formula  space group  case  experiment  theory  volume [Å³/atom]
diamond cubic silicon  Fd-3m  -  volume = 20.02 Å³/atom (diffraction)  WC  20.1
InCu3O2  P2  biaxially strained by +3.6% in the (001) plane  -  DFT (PBE)  16.3
MnBi2O6  P42/mnm  -  -  PBE+U  13.7
Pb2TiRuO6  Pmm2  -  -  SevenNet-0 (machine-learned potential)  12.8